DFT results

Ba2ScTaO6 (P4/mmm), +0.5% uniaxial strain along [100] | SevenNet-l3i5 (machine-learned potential) | strain energy: 0.277 meV atom⁻¹ | uniaxial stress (+ tensile, − compressive): 1.215 GPa
Pb2TiNbO6 (P4/mmm) | SevenNet-0 (machine-learned potential) | lowest optical phonon frequency at Γ (imaginary shown as negative): -60.64 cm^-1
PtS (P42/mmc), -1.5% biaxial strain in the (100) plane | MACE-MPA-0 (machine-learned potential) | cell volume per atom: 19 A^3/atom; vs experimental value: unstrained PtS (P42/mmc): volume 18.36 Å³/atom (diffraction)
ScAlO3 (Cm) | DFT-LDA (remark: doubtful: it includes the strain energy of another functional's geometry) | heat of formation: -3.5 eV/atom
shandite Ni3Pb2S2, +2% biaxial strain in the (0001) plane | r2SCAN meta-GGA | a-axis length: 5.744 angstrom | cell length c: 13.38 angstrom | crystal density: 8.532 g/cm3 | ⟨d_NN⟩: 2.353 angstrom | shortest S–neighbor distance in the first coordination shell: 2.165 angstrom | longest S–neighbour distance in the first coordination sphere: 2.165 angstrom; vs experimental value: unstrained Ni3Pb2S2 (shandite, β, R-3m): density 8.867 g/cm³ (298 K, X-ray density); unstrained Ni3Pb2S2 (β, shandite, R-3m): a = 5.576, c = 13.658 Å (298 K, natural specimen, X-ray diffraction)
MgZnO2 (Cm), -1.5% biaxial strain in the (001) plane | DFT (PBEsol) | hole effective mass (harmonic mean over directions): 0.863 m_e | strain energy: 3.217 meV atom⁻¹ | mean in-plane stress (negative in compression): -2.776 GPa
β-Mo2N, +1.5% uniaxial strain along [100], other dimensions held | MACE-MPA-0 (machine-learned potential) | strain energy: 4.788 meV atom⁻¹ | uniaxial stress (+ tensile, − compressive): 8.100 GPa
Hf2ZrSiO8 (R3m) | DFT (PBEsol) | cell volume per atom: 10 A^3/atom
Au3Sn (Pm-3m) | revPBE (remark: doubtful) | avg. Fermi velocity v_F: 8.781 10⁵ m/s
Cs2LiMnC6N6 (Fm-3m), -2% uniaxial strain along [110] | DFT (PBE) | crystal density: 2.608 g/cm3 | ⟨d_NN⟩: 1.610 angstrom | shortest N–neighbor distance in the first coordination shell: 1.177 angstrom | longest N–neighbour distance in the first coordination sphere: 1.178 angstrom | average transverse strain: 1.017 %
Fe2PtNi9 (P4/mmm) | DFT (PBE) | a-axis length: 3.585 angstrom | cell length c: 10.71 angstrom | crystal density: 10.07 g/cm3 | ⟨d_NN⟩: 2.494 angstrom | shortest Pt–neighbor distance in the first coordination shell: 2.535 angstrom | longest Pt–neighbour distance in the first coordination sphere: 2.602 angstrom
Mn3CuAs2 (Pnma) | DFT (PBE) | largest on-site spin moment: 3.010 μB
AlGaB2N4 (Amm2), +2% uniaxial strain along [001] | GW (G0W0 from PBEsol) | theoretical minimum direct band gap: 4.630 eV
GaTlSe2 (R-3m) | DFT (PBEsol) | DOS within ~0.2 eV of E_F: 0.089 states/eV per atom
wurtzite InAs, on the lattice of InP | DFT (PBE) (remark: without LO-TO splitting) | highest optical phonon frequency at Γ: 233 cm^-1; vs experimental value: InAs (P63mc): highest zone-centre phonon 217.2 cm⁻¹ (nanostructure, 78 K, Raman scattering)
β-NaFeO2-type LiInSe2 | WC | theoretical VBM–CBM gap: 1.6 eV; vs experimental value: band gap 2.86 eV